Simulation summary

formula; space group; case; method; remark; result; measured
RuFe3Sn4; R3, #146; -; DFT (LDA); -; "volumetric mass density 9.939 g/cc; mean NN distance 2.579 Å; lattice parameter a 7.055 Å; c 8.644 Å; mean distance d_avg of the 13 nearest atoms from the Sn site 2.868 Å"; -
MgPt; P2_13, #198; biaxially strained by -1% in the (001) plane; SCAN; -; calculated band gap 0.00 eV; -
InB2N3; Fmm2; on the lattice of GaB2N3; rVV10; -; electron effective mass m* 0.55 m₀; -
SiGe; I-4m2; -; DFT (r2SCAN); -; cell volume per atom 16.9 A^3/atom; -
cubic GaAs; -; -; DFT (PBEsol); -; "polycrystalline shear modulus in the Voigt-Reuss-Hill approximation 41.79 GPa; Young's modulus (Voigt–Reuss–Hill average) 103.8 GPa; single-crystal elastic constant C11 106.0 GPa; single-crystal elastic constant C12 47.33 GPa; single-crystal elastic constant C44 52.96 GPa"; shear modulus 46.6 GPa, Young's modulus 117 GPa, C11 118.8 GPa (single crystal, 300 K), C12 53.2 GPa (zincblende, single crystal, pure), C44 59.4 GPa (at room temperature, on a single crystal)
SnSi3Ge4; P3m1, #156; -; DFT (PBE); -; cell volume per atom 23.8 A^3/atom; -
Mn5FeSn2; Amm2, #38; -; DFT (PBEsol); -; ΔE_f 0.09 eV atom⁻¹; -
HfTaS2Se2; Pm, #6; biaxially strained by -1.5% in the (100) plane; PBE+D3(BJ); -; cell volume per atom 20.6 A^3/atom; -
YP; P63/mmc; -; DFT (PBE); -; ΔE_f -1.47 eV atom⁻¹; YP (NaCl type, Fm-3m): formation enthalpy -73.7 kcal/mol
SrRuO3; Imma, #74; -; DFT (PBE); -; ΔE_f -1.81 eV atom⁻¹; -
NbReS2Te2; Pm; -; PBE+D3(BJ); -; cell volume per atom 21.0 A^3/atom; -
Pb4Mg2Se4TeS; Amm2, #38; -; DFT (PBEsol); -; "volumetric mass density 7.012 g/cc; mean NN distance 2.770 Å; lattice parameter a 6.029 Å; cell length b 6.027 Å; c 17.63 Å; mean distance d_avg of the 6 nearest atoms from the Mg site 2.908 Å"; -
ZrNi4Zn; F-43m, #216; -0.8% axial strain in the [001] direction; SevenNet-0 (machine-learned potential); -; cell volume per atom 13.0 A^3/atom; -
RuIr; P4/mmm, #123; -; SevenNet-l3i5 (machine-learned potential); without LO-TO splitting; highest Γ-point phonon frequency 166 cm-1; -
L10 FeNi; P4/mmm; -2% uniaxial strain along [110]; EAM (force field); -; softest optical mode frequency at q = 0 (negative if unstable) 338.2 cm-1; -
ZnTe; P6_3mc, #186; -; DFT (r2SCAN); -; cell volume per atom 28.6 A^3/atom; ZnTe (F-43m): volume 28.08 Å³/atom (diffraction)
Mg4PbSiO8; F-43m; +3% biaxial strain in the (111) plane, other dimensions held; DFT (PBE); -; electron effective mass m* 0.24 m₀; -
Ga4AlAsSb4; Cm; -; DFT (LDA); doubtful: the gap is so narrow that the bands may be inverted; electron effective mass m* 0.02 m₀; -
Zr3Ag; Pm-3m, #221; biaxially strained by -1.5% in the (001) plane; DFT (PBEsol); without LO-TO splitting; highest Γ-point phonon frequency 201 cm-1; -
Ti2CN; Imm2, #44; -; PET-OMat-S (machine-learned potential); -; ΔE_f -0.82 eV atom⁻¹; -
MnSi; P2_13, #198; in the MnGe lattice; DFT (PBEsol); -; total magnetic moment per atom 0.52 μB per atom; unstrained MnSi (P213): saturation moment per atom 0.2 μB (magnetization measurement)
InGaAlP3; P3m1, #156; -0.75% axial strain in the [1-100] direction; HSE06@PBE; -; calculated direct band gap 1.736 eV; -
SnSi5C6; P3m1, #156; -; PBE+D3; -; hole effective mass (harmonic mean over directions) 0.618 m₀; -
Zr2S3Te; Pmn2_1, #31; -; SCAN; doubtful; mean density of states in a window of roughly ±0.4 eV centred on E_F 0.274 states/eV per atom; -
InGa2AlO6; Cm, #8; P = 9 GPa; DFT (r2SCAN); doubtful; hole effective mass (harmonic mean over directions) 2.224 m₀; -
LuCeSn6; P4/mmm; -; DFT (PBEsol); doubtful: it includes the strain energy of another functional's geometry; ΔE_f -0.48 eV atom⁻¹; -
Ag5CuSn2; Pm, #6; -; PET-OMat-S (machine-learned potential); -; cell volume per atom 18.7 A^3/atom; -
WMoS2Te2; P-6m2, #187; biaxially strained by +1.5% in the (0001) plane; PET-OMat-S+D3(BJ) (machine-learned potential); -; "strain energy per atom 5.934 meV atom⁻¹; average in-plane stress (tensile positive) 3.013 GPa"; -
Cs4CdAsP; R3m, #160; -; DFT (r2SCAN); -; "volumetric mass density 3.777 g/cc; mean NN distance 3.132 Å; lattice parameter a 6.300 Å; c 28.78 Å; mean first-shell distance ⟨R⟩ for the Cs site 4.024 Å"; -
SnO2; P3_221, #154; -; PET-OMat-S (machine-learned potential); without LO-TO splitting; highest Γ-point phonon frequency 749 cm-1; SnO2 (P42/mnm): highest zone-centre phonon 781 cm⁻¹ (Raman)
SnZnO2; P3m1, #156; -; revPBE; -; ΔE_f -1.11 eV atom⁻¹; -
W3Mo2Si10; Fmmm, #69; -; DFT (PBEsol); -; softest optical mode frequency at q = 0 (negative if unstable) 105.1 cm-1; -